First-principles data

Bi2FeAlO6 (P4/mmm) (at 8 GPa) was studied in PET-OMat-S (machine-learned potential), where its volume equals 11 Å³ per atom. Within LDA, tungsten disulfide (WS2) (P-3m1) is found to have a volume of 17 Å³ per atom. In the lab, WS2 (R3m) shows a volume of 17.74 Å³/atom (diffraction). Within rev-vdW-DF2, SnPb4S4Se (R3m) is found to have a volume of 27 Å³ per atom. Within PBEsol, beta-Sn-type indium antimonide is found to have a volume of 27 Å³ per atom. Experimentally, InSb (F-43m) has a volume of 33.85 Å³/atom (diffraction). Within SCAN, Pd6GeSi2 (P-6) (under uniaxial strain of -1% in the [0001] direction) is found to have a volume of 14 Å³ per atom. Within PBE, Tb2Co2NiSi4 (Cmce) is found to have a volume of 15 Å³ per atom. Within SevenNet-l3i5 (machine-learned potential), NiCo2SiGe (P-6m2) (biaxially strained by -3% in the (0001) plane) is found to have a volume of 12 Å³ per atom. Within PET-OMat-S (machine-learned potential), Sn3GeO8 (C2/m) (-2.4% uniaxial strain along [010]) is found to have a volume of 12 Å³ per atom. Within MACE-MPA-0 (machine-learned potential), BaSrNbPbO6 (Pmmm) is found to have a volume of 16 Å³ per atom. Within PBE, LuAl3O6 (R3) (under uniaxial strain of -1.6% in the [1-100] direction) is found to have a volume of 10 Å³ per atom. Within GFN1-xTB (tight binding), AlB7N8 (Imm2) (remark: doubtful: it relaxed to a cell whose proportions differ from the given one's by over 8%) is found to have a volume of 11 Å³ per atom. Within MS2, AgCu2Pt (F-43m) (at 6 GPa) is found to have a volume of 13 Å³ per atom. Within r2SCAN, TaVO5 (I4mm) is found to have a volume of 17 Å³ per atom. Experiment gives TaVO5 (Pnma) a volume of 16.19 Å³/atom (diffraction). V4Ni4GeSi3 (Pm) was studied in MACE-MPA-0 (machine-learned potential), where its volume equals 12 Å³ per atom. Al5P3As2 (I-4m2) (biaxially strained by -2.25% in the (110) plane) was studied in PET-OMat-S+D3(BJ) (machine-learned potential), where its volume equals 21 Å³ per atom. Within PBE, zinc-blende ZnS (F-43m) (-2.4% uniaxial strain along [110]) is found to have a volume of 20 Å³ per atom. Experimentally, unstrained ZnS (F-43m) has a volume of 19.09 Å³/atom (diffraction). quartz (silica) (P3221) was studied in PBEsol, where its volume equals 13 Å³ per atom. When it is measured, the volume is 12.58 Å³/atom (diffraction). Within PBE+D3(BJ), wurtzite GaN (P63mc) (-1.5% biaxial strain in the (0001) plane) is found to have a volume of 11 Å³ per atom. When unstrained GaN (P63mc) is measured, the volume is 11.52 Å³/atom (diffraction). Within PBEsol, NbTiV2Si4 (Pmmm) (biaxially strained by +2% in the (010) plane) is found to have a volume of 14 Å³ per atom. Within SevenNet-0 (machine-learned potential), In3Ga2P3As2 (Imm2) (biaxially strained by +1.5% in the (010) plane) is found to have a volume of 26 Å³ per atom. Within PET-MAD-S 1.6+D3(BJ) (machine-learned potential), wurtzite CdS (P63mc) (-1.2% biaxial strain in the (0001) plane) is found to have a volume of 25 Å³ per atom. Measurements on unstrained CdS (P63mc) find a volume of 25.12 Å³/atom (diffraction). high-temperature clinoenstatite (magnesium metasilicate) (C2/c) (biaxially strained by +3% in the (001) plane) was studied in PBE, where its volume equals 12 Å³ per atom. In experiments on unstrained MgSiO3 (Pbca), the volume is 10.43 Å³/atom (diffraction). dolomite-type BaB2SnO6 was studied in MACE-MPA-0 (machine-learned potential), where its volume equals 13 Å³ per atom. Within PBEsol, zinc-blende SnGe is found to have a volume of 28 Å³ per atom.